DFT results

At the PBE level, LaMn<sub>2</sub>Pt<sub>2</sub>As<sub>6</sub> [C2/c, #15] shows a formation enthalpy of -0.42 eV/atom.

At the PET-OMAD-S (machine-learned potential) level, HfZr<sub>2</sub>Ti<sub>2</sub>N<sub>5</sub> [R-3m, #166] (+1% uniaxial strain along [0001]) shows an average volume per atom of 10.8 Å3/atom.

At the r²SCAN level, Ca<sub>3</sub>CdO<sub>4</sub> [Cmmm, #65] (-1.5% uniaxial strain along [100]) shows a calculated direct gap E<sub>g</sub>,dir of 3.438 eV.

At the LDA level, SbTaCl<sub>8</sub> [P2, #3] shows an average volume per atom of 26.0 Å3/atom.

In experiments on SnO2 (Pbcn), the band gap is 3.74 eV (film, optical transmission). According to PBEsol, scrutinyite-type tin dioxide (+2% biaxial strain in the (010) plane, other dimensions held) has a calculated band gap E<sub>g</sub> of 0.75 eV.

At the PBEsol level, Ru4Ir [Cm] shows an average volume per atom of 13.5 Å3/atom.

At the PW91 level, BaHg<sub>2</sub>P<sub>2</sub> [I4/mmm, #139] shows an average volume per atom of 24.3 Å3/atom.

At the revTPSS level, CoAg [P-6m2] shows a mean density of states in a window of roughly ±0.2 eV centred on E<sub>F</sub> of 0.652 states/eV per atom, an average band velocity magnitude at E<sub>F</sub> of 4.790 10⁵ m/s, a degree of spin polarisation around E<sub>F</sub> of -55.67 % and a maximum atom-resolved spin moment of 1.836 μ_B.

According to PET-OMAD-S (machine-learned potential), Ga<sub>5</sub>AlAs<sub>6</sub> [P3m1, #156] (-2.4% biaxial strain in the (0001) plane) has an E(ε) − E(0) of 12.50 meV atom⁻¹ and a mean biaxial stress (tension positive) of -3.802 GPa.

At the MACE-MPA-0+D3(BJ) (machine-learned potential) level, scandium tantalate [Cmmm, #65] (+0.8% biaxial strain in the (001) plane) shows an average volume per atom of 12.1 Å3/atom.

According to PBEsol, yttrium chromite [Pnma, #62] (+3.6% shear strain between [100] and [001]) (remark: not the ground state) has a total magnetic moment per atom of 0.60 μB/atom.

According to PBEsol, Pb2ZrNbO6 [P4/mmm] (+1% biaxial strain in the (001) plane) has an average volume per atom of 13.9 Å3/atom.

At the SevenNet-0+D3(BJ) (machine-learned potential) level, Sc<sub>2</sub>GeSiO<sub>7</sub> [C2/m, #12] (C2/m order with 100% unlike pairs) shows a bulk elastic modulus of 143 GPa.

At the PET-MAD-S 1.6 (machine-learned potential) level, Sn<sub>5</sub>Ge [Cm, #8] (+1.2% biaxial strain in the (010) plane) shows an E(ε) − E(0) of 1.864 meV atom⁻¹ and a mean biaxial stress (tension positive) of 0.737 GPa.

According to PET-MAD-S 1.6 (machine-learned potential), Pb<sub>5</sub>C<sub>3</sub> [Pmm2, #25] has a formation enthalpy of 1.25 eV/atom.

At the PBE level, DyCrSb3 [Pbcm] shows an a of 12.72 Å, a b lattice parameter of 6.198 Å and a unit-cell parameter c of 6.074 Å.